DFT results

Formula	Space group	System	Functional	Remark	Result	measured
rhombohedral BAsO3	R3	-	r2SCAN+rVV10	-	net magnetization 0.00 μ_B/atom	-
tetragonal Al5Ru12Zr9Cs2Sb2	P-4m2	-	r2SCAN	-	ΔE vs. competing phases 52 meV per atom; crystal binding energy relative to isolated atoms 5.73 eV atom⁻¹; N(EF) 0.32 per eV per atom	-
tetragonal ZrTe2O6	P41212	-	r2SCAN	-	ε(0) 16.0	-
orthorhombic PbTc2Mo7	Cmcm	-	PBEsol	-	atomic volume 16.4 Å^3/atom	-
trigonal Pt2Ru	P-3m1	-	r2SCAN	-	B0 289 GPa	-
monoclinic NaBiS2 (sodium bismuth sulfide)	C2/m	-	r2SCAN+rVV10	-	ΔHf -0.88 eV atom⁻¹	-
Tb6Zr6N11	Cm	dilute O solute	r2SCAN	-	N-site substitutional solution enthalpy of O -5.90 eV; enthalpy of solution of O substituting for N at the solubility limit 0.90 eV; misfit volume of substitutional oxygen on the nitrogen sublattice -0.4 Å3	-
cubic Os3Th4	I-43d	-	r2SCAN	-	ΔHf -0.30 eV atom⁻¹	-
Hf5Tl2B8	R-3m	-	r2SCAN	-	ΔHf -0.82 eV atom⁻¹	-
orthorhombic YLu3S6	Fdd2	-	r2SCAN	-	B0 56 GPa	-
V3F14	P21/c	-	HSE06	-	computed VBM–CBM gap 2.77 eV	-
Cd4Te3S	Pmm2	-	HSE06	-	computed minimum direct band gap 1.35 eV; computed energy gap including spin-orbit interaction 1.14 eV	-
SrCu2SiSe4	P3121	-	HSE06	-	computed VBM–CBM gap 2.48 eV	-
inverse perovskite Sr3GeO	Pnma	-	r2SCAN	-	ΔHf -1.60 eV atom⁻¹	-
cubic SrGeO3 (strontium germanate)	Pm-3m	-	r2SCAN	-	atomic volume 11.0 Å^3/atom	SrGeO3 (C2/c): volume 15.91 Å³/atom (293 K, diffraction)
triclinic Ta8Cs8Si8PoS39	P1	-	HSEsol	-	net magnetization 0.00 μ_B/atom	-
rhombohedral Ta2Ga2PbSr3O12	R-3	neutral vacancy on the O sublattice	r2SCAN	-	vacancy-induced Δμ_tot 0.00 Bohr magnetons	-
SrCu9Al4	R3c	-	r2SCAN	-	calculated density 6.29 g cm⁻³; ΔE vs. competing phases 33 meV per atom; crystal binding energy relative to isolated atoms 3.88 eV atom⁻¹; N(EF) 0.41 per eV per atom	-
tetragonal MoSn10Pb4KTe16	P4/mmm	-	r2SCAN+rVV10	-	calculated density 6.73 g cm⁻³; ΔE vs. competing phases 43 meV per atom; crystal binding energy relative to isolated atoms 3.26 eV atom⁻¹; N(EF) 0.01 per eV per atom	-
tetragonal Sn4GaMg2Cu9Te16	P-42m	-	r2SCAN+rVV10	-	calculated density 5.78 g cm⁻³; ΔE vs. competing phases 37 meV per atom; crystal binding energy relative to isolated atoms 3.31 eV atom⁻¹; N(EF) 0.24 per eV per atom	-
Nb9O21(AsO4)	I-4	-	r2SCAN	-	self-trapping energy of the electron polaron 0.05 eV; electron polaron level below the CBM 0.69 eV	-
hexagonal ordered W0.5Mo0.5C	P-6m2	-	r2SCAN	-	net magnetization 0.00 μ_B/atom	-
orthorhombic Bi2NiSrBa4	Pbam	-	r2SCAN+rVV10	the magnetic order is undecided	maximum local moment m_max 0.14 Bohr magnetons; Js 0.03 T; abs((N_↑ − N_↓)/(N_↑ + N_↓)) at EF 57 %	-
rhombohedral V3Ge2C2(0001) slab	R-3m	-	the study of adsorption in HSE06+D4 (starting from r2SCAN's structures)	-	ΔE_ads(CO) at the HSE06-D4 level -0.40 eV	-
Mo2Se3S4	C2	-	r2SCAN+rVV10	-	net magnetization 0.00 μ_B/atom	-
tetragonal GaLaN	P4/nmm	-	LDA	-	computed VBM–CBM gap 0.00 eV	-
tetragonal TiBeCu2Te4	P-42m	Ta-for-Ti substitution	the study of a defect in HSE06 (with r2SCAN's lattice and size correction)	-	Ta donor level below the conduction band minimum (HSE06) 0.62 eV; deepest defect transition level measured from the nearer of the VBM and CBM (HSE06) 0.62 eV	-
trigonal Zr2LiN3(2-1-13) slab	P3112	-	r2SCAN	-	surface energy γ 1.42 J/m^2	-
tetragonal Mn2Si3	P-4c2	-	r2SCAN	-	net magnetization 0.40 μ_B/atom	-
orthorhombic VSr2O4Cl	Pbcm	-	r2SCAN	-	net magnetization 0.00 μ_B/atom	-
orthorhombic ordered WTe1.5Se0.5	Pmn21	-	r2SCAN+rVV10	-	calculated density 9.09 g cm⁻³; ΔE vs. competing phases 12 meV per atom; crystal binding energy relative to isolated atoms 4.73 eV atom⁻¹; N(EF) 0.18 per eV per atom	-
PbSnGe2Se4	Pm	interstitial H	the study of a defect (r2SCAN+rVV10, against HSE06's band edges)	-	defect formation energy E_f (EF at midgap, most favorable chemical potentials) 1.20 eV	-